First-principles data

Within PBEsol, C5Si7 [#156] (external pressure of 4.5 GPa) (remark: doubtful: the k-mesh, or the interpolation on it, may be too coarse) is found to have a volume of 11.4 Å³ per atom.

Within rigid-ion Morse (force field), tetragonal GeO2 ((001) in-plane biaxial strain of +1.6%) is found to have a volume of 9.6 Å³ per atom. When unstrained GeO2 (P42/mnm) is measured, the volume is 9.26 Å³/atom (diffraction).